Computed values

Y$_2$Se$_2$HI in Pmm2, (010) plane strained biaxially by -3% by PET-MAD-S 1.6 (machine-learned potential) => strain-induced change in total energy 13.52 meV atom⁻¹, direction-averaged in-plane stress σ$_{ip}$ (positive for tension) -3.138 GPa
Ni$_3$Co in P4/mmm by EAM (force field) => atomic volume 11 Å³ per atom
2H-WSe$_2$ by optB88-vdW => atomic volume 22 Å³ per atom; vs observed: volume = 20.26 Å³/atom (diffraction)
SnInAg$_2$ in P4/mmm by PET-OMat-S (machine-learned potential) => formation energy from the elements 0.0 eV/atom